Simulation summary

crystal & symmetry & system & method & cell volume per atom [A^3/atom] & expt. \\
\hline
CSi5 & C222 & +1.5% biaxial strain in the (010) plane & MS0 & 16.7 & - \\
Ti$_{6}$NiAs$_{2}$ & P$\bar{6}$2m, No. 189 & - & HISS & 15.2 & - \\
ordered InP$_{0.375}$Sb$_{0.625}$ & Cm, No. 8 & Cm order with 42% unlike pairs & DFT (r2SCAN) & 31.4 & - \\
CdHg4Se3STe & C2221 & -2% biaxial strain in the (010) plane & DFT (r2SCAN) & 29.5 & - \\
V$_{8}$Ni & I4/mmm, No. 139 & - & MEAM (force field) & 13.3 & - \\
MnPt3 & P4/mmm & +0.8% biaxial strain in the (001) plane & DFT (PBEsol) & 14.5 & unstrained MnPt3 (Pm-3m): volume = 14.80 Å³/atom (diffraction) \\
KCdN$_{3}$O$_{6}$ & R3, No. 146 & - & DFT (r2SCAN) & 13.6 & volume = 13.80 Å³/atom (diffraction) \\
Sc$_{4}$GeTe$_{3}$ & Cmmm, No. 65 & Immm order with 42% unlike pairs & DFT (PBEsol) & 23.6 & - \\
orthorhombic lead(II) oxide & - & -1.6% uniaxial strain along [001] & HSE06+D3 & 20.0 & unstrained PbO (Pbcm): volume = 19.30 Å³/atom (diffraction) \\
RuCo2Ni2Si10 & R3m & at 12 GPa & MS-B86bl & 12.4 & - \\
V6CrRu & Cmmm & at 5 GPa & DFT (PBEsol) & 12.4 & - \\
Ba2Al2O5 & Immm & - & MACE-MPA-0 (machine-learned potential) & 23.3 & - \\
C$_{7}$H$_{6}$Cl$_{4}$N$_{2}$O$_{2}$ & Cc, No. 9 & - & DFT (LDA) & 12.0 & volume = 13.28 Å³/atom (295 K, diffraction) \\
Ga2BN3 & Imm2 & at 10 GPa & GAM & 9.3 & - \\
ordered MgS$_{0.25}$Se$_{0.5}$Te$_{0.25}$ & Fmm2, No. 42 & - & DFT (r2SCAN) & 26.9 & - \\
C$_{18}$H$_{10}$Cl$_{2}$N$_{2}$O$_{4}$ & P2$_{1}$/c, No. 14 & at 6 GPa & rVV10 & 8.5 & C18H10Cl2N2O4 (P21/c) at ambient pressure: volume = 10.73 Å³/atom (305 K, diffraction) \\